Calculated properties

PBEsol run on ReFe2Ni (P4/mmm), at 2.5 GPa (remark: doubtful: it relaxed to a cell whose proportions differ from the given one's by over 8%) finished: mean atomic volume = 11 Å^3/atom
SevenNet-0 (machine-learned potential) run on A15 V3Ir (No. 223), uniaxial ε_[001] = +3%, ε⊥ = 0 finished: lowest Γ-point phonon frequency excluding acoustic modes (imaginary reported as negative) = 92.16 cm-1
r2SCAN run on Rb3Li2I5 (No. 44), in the Cs3Li2I5 lattice (remark: without LO-TO splitting) finished: ω_max(Γ) = 286 cm-1
r²SCAN+D3(BJ)-ATM run on Ca4As2ClI (No. 166) (remark: without LO-TO splitting) finished: ω_max(Γ) = 244 cm-1
HSE06 run on Sc4C2SbTe (No. 187) (remark: doubtful: it includes the strain energy of another functional's geometry) finished: E_form = -1.0 eV per atom
PBEsol run on MgZn3Se3Te (No. 38), -1.5% (001) biaxial strain finished: lowest Γ-point phonon frequency excluding acoustic modes (imaginary reported as negative) = 45.15 cm-1
LDA run on TiSeTe (No. 164) finished: mean atomic volume = 22 Å^3/atom
MACE-MPA-0 (machine-learned potential) run on HfGeTe (No. 129) finished: mean atomic volume = 21 Å^3/atom; vs measured: volume 21.22 Å³/atom (diffraction)
MACE-MPA-0 (machine-learned potential) run on NbAgNi4 (No. 216) finished: E_form = -0.1 eV per atom
PBEsol run on In2CO (I-42d) finished: mean atomic volume = 16 Å^3/atom
LDA run on Al3BN2P2 (No. 115), (001) plane strained biaxially by +2.4%, remaining dimensions unchanged finished: calculated bandgap energy = 0.6 eV
LDA run on KMg2Cd2P3 (No. 166) finished: harmonic average of the effective mass of holes over crystal directions = 0.139 mₑ
SOGGA11 run on Ti4AlGeN2 (No. 187) finished: mean atomic volume = 13 Å^3/atom
r2SCAN run on BaSrAu2P2 (No. 164), in the BaSrAg2P2 lattice finished: lowest Γ-point phonon frequency excluding acoustic modes (imaginary reported as negative) = 53.05 cm-1
HSE06 run on SrTiPt (No. 129) finished: compression modulus = 46 GPa
PET-OMat-S (machine-learned potential) run on CoAg4Sn (No. 12) finished: lowest Γ-point phonon frequency excluding acoustic modes (imaginary reported as negative) = 55.46 cm-1
SCAN run on Ga2AlNP2 (Imm2), -3% biaxial strain in the (001) plane, other dimensions held finished: calculated direct gap Eg,dir = 0.536 eV
mBEEF run on Pt6CdAg3 (No. 6) finished: density of electronic states g(E) within roughly 0.2 eV on either side of the Fermi level = 0.605 states/eV per atom
GAM run on Ge3Sn6C (No. 160), under an applied pressure of 6 GPa finished: density of electronic states g(E) within roughly 0.2 eV on either side of the Fermi level = 0.134 states/eV per atom
r²SCAN+rVV10 run on Cu3Al2 (I4/mmm) (remark: doubtful: it includes the strain energy of another functional's geometry) finished: E_form = -0.2 eV per atom; vs measured: Cu3Al2 (phase not stated): formation enthalpy -26.2 kcal/mol (298 K)
DSH run on Ba2ZnO3 (No. 71) finished: calculated bandgap energy = 4.4 eV
PBEsol run on Ta4CP2N (No. 164) finished: compression modulus = 249 GPa
SCAN+rVV10 run on Ti3W5 (No. 65) finished: density of electronic states g(E) within roughly 0.2 eV on either side of the Fermi level = 1.233 states/eV per atom
r²SCAN+rVV10 run on TiPtS3Te (P3m1) finished: mean atomic volume = 21 Å^3/atom